DFT results

crystal; space group; system; theory; remark; result; experimental value
Mg3Cd2ZnTe6; P-4m2; -; PBEsol; -; CBM effective mass 0.12 mₑ; -
cubic AlNiFeTi; F-43m, No. 216; +3% biaxial strain in the (001) plane; r2SCAN; -; "average DOS within approximately ±0.2 eV of the Fermi level 0.375 states/eV per atom; avg. Fermi velocity vF 3.441 10⁵ m/s; spin polarization P close to the Fermi level 82.15 %; highest spin magnetic moment among all atomic sites 1.286 μ_B; strain energy 19.23 meV per atom; half-trace of the in-plane stress tensor (compression negative) 8.121 GPa"; -
Ba3AlO; Pm-3m; on the lattice of Ca3AlO; PBEsol; -; "average DOS within approximately ±0.2 eV of the Fermi level 0.771 states/eV per atom; direction-averaged Drude plasma frequency 5.119 eV; bulk resistivity × MFP, directional mean 10.78 10⁻¹⁶ Ω m²"; -
trigonal Zr₂SSeTe₂; P3m1, No. 156; -; rVV10; -; lowest ω_opt(Γ) (< 0 if imaginary) 15.77 cm⁻¹; -
tetragonal ZnAgCuGeS₄; I-4, No. 82; -; PBEsol+D3(BJ); -; atomic volume 19.1 Å3/atom; -
orthorhombic V₃SnC₂Ge₂; Pmm2, No. 25; -; PBEsol; -; atomic volume 16.7 Å3/atom; -
trigonal Zn₃Hg₃S₅Se; P3m1, No. 156; -; PBEsol; -; bulk elastic modulus 65 GPa; -
monoclinic ZrSeTe; C2/m, No. 12; -0.8% uniaxial strain along [100]; rVV10; -; atomic volume 28.8 Å3/atom; -
TeS2; R-3m; -; rVV10; -; atomic volume 25.7 Å3/atom; -
Li2ScMnSe4; P2/m; -; PBEsol+SOC; -; magnetization M 0.50 μB per atom; -
monoclinic Be₂Si₂PSb₃; C2, No. 5; -; PBEsol; doubtful; "average high-frequency dielectric constant 13.37; polarization-averaged long-wavelength refractive index 3.657"; -
triclinic Cs₂SeSO₅; P1, No. 1; -; TM; -; CBM effective mass 2.91 mₑ; -
cubic AgPdYMg; F-43m, No. 216; -; r2SCAN; -; atomic volume 20.0 Å3/atom; -
rhombohedral ScCdAsS; R3m, No. 160; -; mBJ; -; CBM effective mass 0.34 mₑ; -
triclinic Bi₃AsO₄F₄; P1, No. 1; -; r2SCAN+D3(BJ); -; lowest ω_opt(Γ) (< 0 if imaginary) 56.42 cm⁻¹; -
trigonal Al₂GaIn₃N₆; P3m1, No. 156; -2.4% biaxial strain in the (0001) plane; r2SCAN; without LO-TO splitting; highest Γ-point phonon frequency 828 cm⁻¹; -
ZrNb2Al2; P4/mbm; -; LDA; -; average DOS within approximately ±0.2 eV of the Fermi level 0.659 states/eV per atom; -
trigonal AlGaInN₃; P3m1, No. 156; -; B1WC; -; calculated min. direct gap 1.899 eV; -
CdO; Fm-3m; -0.8% uniaxial strain along [001]; LDA; without LO-TO splitting; highest Γ-point phonon frequency 312 cm⁻¹; unstrained CdO (rocksalt, Fm-3m): highest zone-centre phonon = 262 cm⁻¹ (infrared measurements)
trigonal ordered AlP₀.₅Sb₀.₅; P3m1, No. 156; +3% biaxial strain in the (0001) plane; r2SCAN; -; lowest ω_opt(Γ) (< 0 if imaginary) 77.10 cm⁻¹; -
monoclinic TlNaSe₂S; Cm, No. 8; -; SG4; -; calculated min. direct gap 0.781 eV; -
rhombohedral InCaSeS; R3m, No. 160; -; HSE12s; -; calculated Eg 0.00 eV; -
rhombohedral Al₂In₃Sb₂As₃; R3m, No. 160; -; r2SCAN; -; calculated Eg 0.00 eV; -
orthorhombic WBa₂O₅; Pnma, No. 62; +3% uniaxial strain along [001], other dimensions held; HSE06; -; calculated Eg 4.25 eV; unstrained WBa2O5 (Pnma): band gap = 3.9 eV (powder, UV-vis diffuse reflectance)
orthorhombic Ti₂LaKO₆; Imm2, No. 44; -; LC-ωPBE; without LO-TO splitting; highest Γ-point phonon frequency 875 cm⁻¹; -
tetragonal GaCd₂CuSe₄; I-4, No. 82; -; OFR2; doubtful: the gap is so narrow that the bands may be inverted; CBM effective mass 0.04 mₑ; -
rhombohedral ordered Mg₀.₅Zn₀.₅O; R3m, No. 160; at 2 GPa; ωB97X; -; calculated Eg 8.43 eV; Mg0.5Zn0.5O (alloy): band gap = 4.5 eV (film, metastable solid solution)
trigonal VTiZrS₆; P3m1, No. 156; on the lattice of ZrTiSnS6; r2SCAN+D3(BJ); without LO-TO splitting; highest Γ-point phonon frequency 362 cm⁻¹; -
monoclinic Li₂H₆S₃O; Cm, No. 8; -; rVV10; doubtful; directional harmonic mean hole mass ⟨1/mh*⟩⁻¹ 2.167 mₑ; -
tetragonal GaCaSr₂N₃; P4/mmm, No. 123; +3.6% shear strain between [110] and [001]; SOGGA; -; lowest ω_opt(Γ) (< 0 if imaginary) 72.82 cm⁻¹; -
orthorhombic Mn₆V₃NbTa₂; Cmmm, No. 65; -; r2SCAN; -; atomic volume 12.9 Å3/atom; -
orthorhombic ordered Ta₀.₅Nb₀.₅N; Amm2, No. 38; -; r2SCAN; -; "average DOS within approximately ±0.4 eV of the Fermi level 0.176 states/eV per atom; maximum zone-centre phonon frequency ω_max of the modelled cell 673.5 cm⁻¹; ΔH_mix relative to NbN (P63/mmc) and TaN (P63/mmc) -5.682 meV per atom"; -